Q: What does PET-OMat-S (machine-learned potential) give for Ca$_{2}$ClP (R$\bar{3}$m, no. 166)?
A: The volume per atom is 26 Å³/atom.

Task: estimate the BEEF-vdW result for CuLa$_{2}$Pd (Fm$\bar{3}$m, no. 225).
Answer: density of states within about 0.2 eV of the Fermi energy 1.050 states/eV per atom, arithmetic mean of the Voigt and Reuss shear moduli 17.15 GPa, Hill-averaged Young's modulus 46.91 GPa, elastic stiffness coefficient c$_{11}$ 84.15 GPa, elastic stiffness coefficient c$_{12}$ 46.56 GPa and elastic stiffness coefficient c$_{44}$ 16.13 GPa

Task: estimate the rVV10 result for PtS$_{2}$SnTe$_{2}$ (P3m1, no. 156).
Answer: a-axis lattice constant 3.961 Å, c-axis lattice parameter 11.32 Å, mass density 6.838 g/cm^3 and nearest-neighbor distance averaged over all atoms 2.710 Å

Q: What does HSE06 give for AlGaLi$_{2}$O$_{4}$ (I$\bar{4}$, no. 82) (remark: without LO-TO splitting)?
A: The maximum zone-center phonon frequency (no LO-TO splitting) is 743 cm^-1.

Task: estimate the r2SCAN result for BiLaLi$_{2}$Se$_{4}$ (P2/m, no. 10).
Answer: calculated bandgap energy 1.7 eV

Task: estimate the r2SCAN result for BaO$_{8}$SSeSr (P3m1, no. 156) (biaxial ε$_{∥}$ = -1%, (10$\bar{1}$0) plane) (remark: without LO-TO splitting).
Answer: maximum zone-center phonon frequency (no LO-TO splitting) 1162 cm^-1

Task: estimate the PBEsol result for Mg2SiS4 (Fd-3m).
Answer: min. optical phonon freq. at Γ (imag. as negative) 101.6 cm^-1 and signed birefringence (n$_{ε}$ − n$_{ω}$) 0.000

Task: estimate the vdW-DF-cx result for RuZn$_{2}$Zr (P4/mmm, no. 123).
Answer: density of states within about 0.2 eV of the Fermi energy 0.589 states/eV per atom and mean carrier speed at the Fermi energy 4.851 10⁵ m/s

Q: What does HISS give for CoFe$_{5}$ (P$\bar{6}$2m, no. 189)?
A: The calculated bandgap energy is 0.0 eV.

Task: estimate the PBEsol+U result for DyGeMn$_{2}$Si (I4mm, no. 107) (keeping the LaMn$_{2}$GeSi lattice).
Answer: calculated bandgap energy 0.0 eV

Task: estimate the PBEsol result for AuPtY$_{2}$ (Amm2, no. 38).
Answer: ΔH$_{f}$ -1.1 eV per atom

Q: What does r2SCAN give for BaCa3Se4 (Cmmm) (remark: without LO-TO splitting)?
A: The maximum zone-center phonon frequency (no LO-TO splitting) is 228 cm^-1.

Task: estimate the LDA result for Cu$_{2}$Sc$_{3}$Zn (P4/mmm, no. 123) ([110] axis strained uniaxially by +1%).
Answer: calculated bandgap energy 0.0 eV

Q: What does HSE06 give for CaSe$_{2}$SnSr$_{2}$Te$_{2}$ (P2/m, no. 10) (strained +2.4% in shear between [001] and [010])?
A: The calculated min. direct gap is 2.320 eV.

Task: estimate the PBEsol result for Mo$_{5}$V$_{3}$ (P4/mmm, no. 123) (at p = 4 GPa).
Answer: volume per atom 14 Å³/atom

Task: estimate the PBEsol result for MgSr$_{5}$ (R32, no. 155) (remark: doubtful).
Answer: intrinsic resistivity at 300 K 108 μΩ·cm

Task: estimate the HSE06 result for CsCl-type cobalt monosilicide (biaxial ε$_{∥}$ = -1.5%, (001) plane).
Answer: total magnetic moment per atom 0.5 μB per atom

Task: estimate the r2SCAN result for S$_{2}$SeY$_{2}$ (Immm, no. 71).
Answer: min. optical phonon freq. at Γ (imag. as negative) 65.22 cm^-1

Q: What does r2SCAN give for CsKRb$_{2}$S$_{2}$ (P$\bar{4}$m2, no. 115) ([100] axis strained uniaxially by +2.4%)?
A: The min. optical phonon freq. at Γ (imag. as negative) is 46.20 cm^-1, the relative permittivity ε$_{r}$ (electronic contribution, averaged over directions) is 3.050 and the long-wavelength index of refraction (isotropic average) is 1.746.

Task: estimate the r2SCAN result for CrB-type GaSc (remark: doubtful: two programs disagree under PBEsol).
Answer: volume per atom 20 Å³/atom
Measurements on it find a volume of 19.98 Å³/atom (diffraction).

Task: estimate the MACE-MPA-0 (machine-learned potential) result for BaLaO$_{6}$RuSr (R3, no. 146) ([11$\bar{2}$0] axis strained uniaxially by +1.5%) (remark: not the ground state; without LO-TO splitting).
Answer: maximum zone-center phonon frequency (no LO-TO splitting) 691 cm^-1

Q: What does HSE06 give for Cd$_{2}$RaSb$_{2}$ (P$\bar{3}$m1, no. 164) (at p = 2 GPa)?
A: The min. optical phonon freq. at Γ (imag. as negative) is 43.00 cm^-1.

Q: What does rVV10 give for Co$_{2}$Si$_{2}$TaTi (Amm2, no. 38)?
A: The volume per atom is 13 Å³/atom.

Q: What does PET-OMat-S (machine-learned potential) give for Al$_{4}$CuPd$_{2}$ (Cmmm, no. 65) (remark: without LO-TO splitting)?
A: The maximum zone-center phonon frequency (no LO-TO splitting) is 319 cm^-1.